Within PBEsol, MgCdSn2O6 (R3) (at 10 GPa) is found to have a volume of 11.4 Å³ per atom.
FeCoAu (Pmm2) was studied in EAM (force field), where its volume equals 13.2 Å³ per atom.
Within PBE, PdCd (P-6m2) is found to have a volume of 17.9 Å³ per atom. When PdCd (P4/mmm) is measured, the volume is 16.64 Å³/atom (diffraction).
BaSnO2Se (P4/mmm) was studied in MACE-MPA-0 (machine-learned potential), where its volume equals 20.6 Å³ per atom.
Within LDA, Rb2HgF4 (I4/mmm) is found to have a volume of 19.2 Å³ per atom.
SnSe2 (Ibam) (+1% strain applied along the [100] axis) was studied in LDA, where its volume equals 29.1 Å³ per atom. As measured, unstrained SnSe2 (P-3m1) has a volume of 25.73 Å³/atom (diffraction).
MnS (R-3m) (-0.8% biaxial strain in the (0001) plane) was studied in PBEsol, where its volume equals 15.8 Å³ per atom. As measured, unstrained MnS (F-43m) has a volume of 21.95 Å³/atom (diffraction).
PbSrZr2O6 (P4/mmm) was studied in SevenNet-l3i5 (machine-learned potential), where its volume equals 14.9 Å³ per atom.
BAl3Sb2As2 (Amm2) was studied in PBEsol, where its volume equals 23.2 Å³ per atom.
Ti6CN5 (C2/m) (ε_biax = +0.75% in the (100) plane) was studied in r2SCAN, where its volume equals 9.7 Å³ per atom.
Ge4Si5C3 (P3m1) was studied in r2SCAN+D3(BJ), where its volume equals 16.8 Å³ per atom.
HfGe2TiO8 (C2/m) (ε_biax = -1% in the (010) plane) was studied in r2SCAN, where its volume equals 10.3 Å³ per atom.
Zn3GeO4 (Cm) (at 6 GPa) was studied in PBEsol, where its volume equals 12.0 Å³ per atom.
Within CHGNet 0.3.0 (machine-learned potential), Co2RuO4 (Imma) (+2% uniaxial strain along [010]) is found to have a volume of 10.6 Å³ per atom.
epsilon-FeSi (P213) was studied in vdW-DF2, where its volume equals 11.7 Å³ per atom.
Within PBEsol, Fe2CoNiB4 (Pm) is found to have a volume of 7.7 Å³ per atom.
Within PBE, rock-salt LaTe (Fm-3m) is found to have a volume of 34.0 Å³ per atom. In the lab, it shows a volume of 33.22 Å³/atom (diffraction).
Within PET-MAD-S 1.6 (machine-learned potential), 6H-SiC (initial space group P63mc) is found to have a volume of 10.4 Å³ per atom. In experiments on it, the volume is 10.36 Å³/atom (6-layer polytype, diffraction).
Within PBE, Na2ZnSiO4 (Pc) (+2.4% biaxial strain in the (001) plane) is found to have a volume of 13.3 Å³ per atom. As measured, unstrained Na2ZnSiO4 (Pc) has a volume of 12.51 Å³/atom (diffraction).
In6GaAlN8 (P3m1) (ε_biax = +3% in the (0001) plane) was studied in GFN1-xTB (tight binding), where its volume equals 16.6 Å³ per atom.
Within PET-OMat-S (machine-learned potential), Mg2Zn2S3Se (P1) (Cm site ordering, fraction of unlike pairs = 50%) is found to have a volume of 22.5 Å³ per atom.
Within PBE, HfOS (P2_13) is found to have a volume of 15.5 Å³ per atom.
Within r2SCAN, MgZnS2 (P4/mmm) is found to have a volume of 16.9 Å³ per atom.
Within PBE, BaPbZr2O6 (I-42m) is found to have a volume of 14.8 Å³ per atom.
Within PET-OMat-S (machine-learned potential), Si3C2Ge (Imm2) (ε_biax = -1.5% in the (001) plane) is found to have a volume of 13.1 Å³ per atom.
Ir2NiCuAl8 (C222) was studied in MACE-MPA-0 (machine-learned potential), where its volume equals 15.2 Å³ per atom.
Within PBEsol, KSnF3 (Pm-3m) is found to have a volume of 20.1 Å³ per atom. In experiments on KSnF3 (P-1), the volume is 19.00 Å³/atom (293 K, diffraction).
In2AlAs3 (I-4m2) was studied in PBEsol, where its volume equals 26.3 Å³ per atom.
Ge3Sn (P-4m2) (ε_biax = +2% in the (100) plane) was studied in GFN1-xTB (tight binding), where its volume equals 26.6 Å³ per atom.
ZrTaCN (R3m) was studied in PET-OMat-S (machine-learned potential), where its volume equals 11.8 Å³ per atom.
Within PET-OMat-S (machine-learned potential), Ba2ScNbO6 (P4/mmm) (ε_biax = -1% in the (001) plane) is found to have a volume of 14.3 Å³ per atom.
CuGaCr2Se6 (R3) was studied in MACE-MPA-0 (machine-learned potential) (remark: doubtful: it relaxed to a cell whose proportions differ from the given one's by over 8%), where its volume equals 21.6 Å³ per atom.